Computed values

formula, space group, method, result, experiment
Ca2CdAs2, "Cmc2_1, #36", SevenNet-l3i5 (machine-learned potential), average volume per atom 25.9 A^3/atom, "volume = 25.44 Å³/atom (296 K, diffraction)"
FeNi4Zn3, P4/mmm, DFT-PBEsol, elastic stiffness c13 160.7 GPa; elastic stiffness c33 223.2 GPa; elastic stiffness c44 124.1 GPa; largest atomic spin magnetic moment 2.609 μ_B; VRH Poisson's ratio 0.315, -